Compound  Symmetry  experiment  Functional  Remark  Result
tetragonal YTe2  P4/nmm, #129  -  r2SCAN+rVV10  -  formation energy per atom -1.4 eV atom⁻¹
chalcopyrite MgSiAs2  -  band gap = 1.83 eV  hybrid DFT (HSE06)  -  calculated bandgap 1.8 eV
rhombohedral MoCr7  R-3m, #166  -  DFT (r2SCAN)  -  B0 118 GPa
hexagonal La2RhGe3 (20-21) surface  P6/mmm, #191  -  DFT (r2SCAN)  -  surface energy 0.9 J/m^2
Fe3Pd13  Im-3m  -  DFT (r2SCAN)  -  maximum local moment m_max 3.57 Bohr magnetons; magnetization 0.72 T; absolute spin polarisation at the Fermi level 61 %; energy change from FM to the most stable non-FM ordering 93 meV per magnetic atom
orthorhombic Fe3Rh3Sn2  Pmmm, #47  -  DFT (r2SCAN)  -  net magnetic moment μ 0.0 μ_B/atom
orthorhombic TiCoB3  Cmcm, #63  -  DFT (r2SCAN)  -  density 5.66 g cm⁻³; decomposition energy (negative if stable) 34 meV per atom; crystal binding energy relative to isolated atoms 6.35 eV atom⁻¹; D(EF) 0.18 per eV per atom
hexagonal InGaO3  P63/mmc, #194  -  DD-r2SCANH with spin-orbit coupling  -  excess of the smallest direct bandgap over the fundamental bandgap at the DD-r2SCANH level 0.23 eV
orthorhombic La2CoO4 (1 0 0) surface  Cmce, #64  -  DFT (r2SCAN)  may be polar  surface energy 1.7 J/m^2
ScTi2O5  C2/c  -  DFT (r2SCAN)  -  volume 11 Å³ per atom
orthorhombic KVO3  Pbcm, #57  band gap = 3.1 eV (powder, 295 K, diffuse reflectance)  DD-r2SCANH  -  calculated bandgap 6.2 eV
tetragonal Ag7Zn16InB8O32  I-42m, #121  -  r2SCANh  -  net magnetic moment μ 0.0 μ_B/atom